Calculated properties

RhPd in Pmmm, no. 47, superlattice with a 3 + 3 repeat | DFT (PBE) | average distance between Rh and its 12 nearest neighbours 2.729 Å
Al2Mn2SiGe in P4mm, no. 99, superlattice with a 1 + 1 repeat | DFT (PBEsol) | electronic DOS in a window of about ±0.4 eV centered on the Fermi energy 0.541 states/eV per atom | spin polarization near the Fermi level -43.74 % | largest atomic spin magnetic moment 1.684 μB
ZrNbN2 in P4/mmm | DFT (PBE) | E_form -1.3 eV per atom
PtS2, freestanding sheet | MS2 | CBM depth below vacuum 4.5 eV
MoTe2, freestanding sheet, bilayer, parallel stacking, Te over Te | HSE06@PBE | computed band gap Eg 1.5 eV
AlGaSbAs in Cm, no. 8, superlattice with a 4 + 4 repeat | DFT (PBEsol) (remark: doubtful) | average electron effective mass 0.14 mₑ
TaMoSe2S2 in P-6m2, no. 187, superlattice with a 2 + 2 repeat | rev-vdW-DF2 (remark: doubtful: it includes the strain energy of another functional's geometry) | E_form -0.9 eV per atom
C, freestanding sheet, bilayer, parallel stacking, C over C | rev-vdW-DF2 (remark: doubtful) | bilayer E_bind per unit area 0.315 J/m^2
SbGaSe2Te, freestanding sheet | MS2 (remark: doubtful) | CBM depth below vacuum 4.3 eV
CdZnTe2 in P3m1, no. 156, superlattice with a 4 + 4 repeat | GLLB-SC | average electron effective mass 0.08 mₑ
Sn2Si3Ge3 in P2_1, no. 4, superlattice with a 2 + 2 repeat | DFT (PBE) | D_calc 4.446 g/cm^3 | mean NN distance 2.463 Å | a-axis lattice constant 6.820 Å | b-axis length 7.158 Å | lattice parameter c 8.256 Å | conventional unit-cell parameter β 90.01 °
Mo2TeSSe2 in R3m, no. 160, superlattice with a 1 + 1 repeat | optB88-vdW | bulk elastic modulus 47 GPa
Hf2LaKO6 in Pmm2, no. 25 | DFT (PBE) | average electron effective mass 0.67 mₑ
AlTi2N in P6_3/mmc, no. 194 | DFT (PBEsol) | electronic DOS in a window of about ±0.4 eV centered on the Fermi energy 0.453 states/eV per atom
GaInSeTe, freestanding sheet | HSE06@PBE | computed Eg (direct) 1.027 eV
Ta2CN in Pmm2, no. 25 | MACE-MPA-0 (machine-learned potential) | cell volume per atom 11 Å3/atom
LiRbS in P4/nmm, no. 129 | DFT (PBEsol) | cell volume per atom 23 Å3/atom [observed: volume 23.67 Å³/atom (diffraction)]
CaCl2 in Fm-3m, no. 225 | GW (G0W0@PBE) | computed band gap Eg 7.6 eV [observed: CaCl2 (Pnnm): band gap 10.5 eV (single crystal, XPS and quantum yield)]
Ni2PdCoGe2Si2 in Pmm2, no. 25, superlattice with a 2 + 2 repeat | DFT-LDA | electronic DOS in a window of about ±0.4 eV centered on the Fermi energy 0.283 states/eV per atom
GaInSe2, freestanding sheet | PBE+D3(BJ) | a-axis lattice constant 3.889 Å | mean NN distance 2.572 Å | separation of the outermost nuclei along the surface normal 5.129 Å
Ga2TeSe, freestanding sheet, bilayer, 180° twist, Se above a hollow site | PBE+D3(BJ) | bilayer E_bind per unit area 0.305 J/m^2
GaInSTe, freestanding sheet, bilayer, 180° twist, S above a hollow site | DFT-LDA | computed Eg (direct) 0.895 eV
InSe, freestanding sheet, 2L, θ = 180°, Se atop Se | PBE+D4 | CBM depth below vacuum 4.5 eV
PbCl2, sheet, two layers, turned 180°, Cl over Cl | r2SCAN meta-GGA | CBM depth below vacuum 4.2 eV
SnS2, freestanding sheet | DFT-LDA | ionization potential (IP) 6.9 eV
PdCoSbAs in Pmm2, no. 25 | r2SCAN meta-GGA | electronic DOS in a window of about ±0.4 eV centered on the Fermi energy 0.564 states/eV per atom
Cr4CN3 in Cmmm, no. 65 | revTPSS (remark: not the ground state) | electronic DOS in a window of about ±0.4 eV centered on the Fermi energy 0.772 states/eV per atom | spin polarization near the Fermi level 49.36 % | largest atomic spin magnetic moment 2.109 μB
Zn2SrBaN2F2 in P2_1/m, no. 11, superlattice with a 2 + 2 repeat | PET-MAD-S 1.6 (machine-learned potential) | Hill shear modulus 30.08 GPa | Young's modulus E in the Hill approximation 80.23 GPa | Poisson's ratio (Voigt–Reuss–Hill average) 0.334 | longitudinal acoustic velocity (polycrystalline average) 4.573 km/s | shear sound speed (polycrystalline) 2.286 km/s | Debye temperature (elastic) 308.2 K
Hf2SrBaO6 in Fm-3m, no. 225 | DFT (PBEsol) (remark: doubtful) | harmonic mean of the directional hole effective masses 1.179 mₑ
GaInCu2O4 in P-6m2, no. 187, superlattice with a 2 + 2 repeat | DFT-LDA | cell volume per atom 12 Å3/atom
Bi2SeTe2, freestanding sheet | HSE06 hybrid DFT | computed band gap Eg 1.4 eV
Mg3Sb2As4 in P-43m | r2SCAN meta-GGA | E_form -0.2 eV per atom